Calculated properties

formula & space group & system & theory & remark & result & expt. \\
\hline
CoMgO$_{2}$ & R$\bar{3}$m & - & DFT (r2SCAN) & - & maximum site-projected spin moment 2.571 μB & - \\
ClNZr$_{2}$ & P$\bar{6}$m2 & -1.2% biaxial strain in the (0001) plane & MS2 & - & electronic DOS in a window of about ±0.2 eV centered on the Fermi energy 0.336 states/eV per atom; mean Fermi speed 4.341 10⁵ m/s & - \\
ordered Sn$_{0.5}$Si$_{0.5}$O$_{2}$ & P2$_{1}$/c & - & GLLB-SC & - & m$_{e}$* 0.35 mₑ & - \\
wurtzite ClLi & - & -2.4% biaxial strain in the (0001) plane, other dimensions held & DFT-PBEsol & - & lowest zone-centre optic mode frequency (negative when imaginary) 67.20 cm⁻¹; ε$_{∞}$ (isotropic average) 2.593 & unstrained ClLi (Fm-3m): electronic permittivity = 2.78 \\
ordered Si$_{0.5}$Ge$_{2.5}$P$_{4}$ & Pm & - & PET-OMat-S (machine-learned potential) & - & ΔH$_{f}$ 0.19 eV atom⁻¹ & - \\
O$_{2}$SnZn & P4mm & - & DFT (LDA) & - & ΔH$_{f}$ -1.25 eV atom⁻¹ & - \\
CoMo$_{2}$S$_{4}$ & C2/m & +2% biaxial strain in the (010) plane & DFT-PBE & - & electronic DOS in a window of about ±0.2 eV centered on the Fermi energy 0.477 states/eV per atom; strain energy 8.427 meV atom⁻¹; mean in-plane stress σ$_{∥}$ (positive = tensile) 4.331 GPa & - \\
Co$_{4}$MnNi$_{3}$ & P$\bar{4}$m2 & - & DFT-PBEsol & doubtful: it includes the strain energy of another functional's geometry & ΔH$_{f}$ 0.03 eV atom⁻¹ & - \\
anatase HfO$_{2}$ & I4$_{1}$/amd & at 9 GPa & WC & doubtful: it includes the strain energy of another functional's geometry & enthalpy difference with respect to the cubic fluorite structure 164.2 meV atom⁻¹ & - \\
NiTe$_{2}$ & Pa$\bar{3}$ & - & DFT (LDA) & - & bulk modulus B$_{0}$ 97 GPa & NiTe2 (P-3m1): bulk modulus = 53.3 GPa (synchrotron powder XRD at room temperature) \\
cubic perovskite CsCdF3 & Pm-3m & +2% biaxial strain in the (111) plane & HSE06@PBE & - & calculated min. direct gap 6.124 eV & - \\
C$_{3}$Si$_{2}$Sn & I$\bar{4}$m2 & -2.4% biaxial strain in the (001) plane & DFT (LDA) & - & m$_{e}$* 0.28 mₑ & - \\